1. rhombohedral Pb2Zn3S3Se2 (space group R3m, #160): vdW-DF3-opt2 E_f -0.57 eV/atom
2. tetragonal PdCuIn4 (space group I422, #97): DFT (PBEsol) (remark: without LO-TO splitting) maximum zone-center phonon frequency (no LO-TO splitting) 200 cm^-1
3. ScInW2O8 (space group P-3m1), at 2 GPa: DFT (r2SCAN) atomic volume 17.1 A^3/atom
4. monoclinic HgIn2PbBr4 (space group C2/m, #12): optB86b-vdW calculated bandgap 1.30 eV
5. monoclinic Sr2La2Ag2Se5S (space group C2/m, #12): DFT (PBEsol) (remark: doubtful) direction-averaged optical dielectric constant 7.904, directionally averaged long-wavelength refractive index 2.811
6. orthorhombic Al3As2N (space group Cmc2_1, #36): DFT (r2SCAN) ρ_calc 3.849 g/cc, mean nearest-neighbour (NN) spacing 2.100 angstrom, length of lattice vector a 11.18 angstrom, lattice constant b 6.346 angstrom, lattice parameter c 5.955 angstrom, average distance between N and its 4 nearest neighbours 1.937 angstrom
7. trigonal RbK3Na2As2 (space group P3m1, #156), ε_[11-20] = -1%, uniaxial: hybrid DFT (HSE06) frequency of the lowest Γ-point optical mode (negative values denote imaginary frequencies) 49.75 cm^-1
8. TlHfS2Cl (space group P21/m), +3% uniaxial strain along [010], other dimensions held: hybrid DFT (HSE06) calculated bandgap 2.27 eV
9. monoclinic Zr2NbVW2 (space group C2/m, #12): hybrid DFT (HSE06) atomic volume 18.2 A^3/atom
10. ReB2-type RuB2: DFT (PBEsol) bulk resistivity at room temperature 34.7 μΩ-cm; vs experiment: RuB2 (orthorhombic layered, puckered boron honeycomb, Pmmn): resistivity 22.5 μΩ cm (315 K, electrical transport)
11. tetragonal PdCu2Al (space group P4/mmm, #123): PET-OMAD-S (machine-learned potential) elastic constant C44 83.91 GPa, polycrystalline Poisson's ratio ν (Hill average) 0.329
12. orthorhombic SrPd2Pt2Ag (space group Imm2, #44): HISS polycrystalline longitudinal elastic wave velocity vl 3.860 km s⁻¹, polycrystalline shear wave velocity 1.887 km s⁻¹, θD from the mean sound velocity 238.6 K
13. orthorhombic YScIn2N4 (space group Pmm2, #25), ε_[001] = -1%, uniaxial: MS1 total energy per atom referenced to zero strain 1.425 meV per atom, tension-positive uniaxial stress -2.920 GPa
14. rhombohedral ordered BaS0.25Se0.75 (space group R-3m, #166): DFT (PBEsol) static relative permittivity 14.1
15. tetragonal CaNiAgSi2 (space group I-4m2, #119), with the lattice vectors of CaNiCuSi2: hybrid DFT (HSE06) (remark: without LO-TO splitting) maximum zone-center phonon frequency (no LO-TO splitting) 466 cm^-1
16. orthorhombic KNa2CdH5 (space group Immm, #71), with the lattice vectors of KNa2MgH5: r2SCAN+D4 (remark: without LO-TO splitting) maximum zone-center phonon frequency (no LO-TO splitting) 1538 cm^-1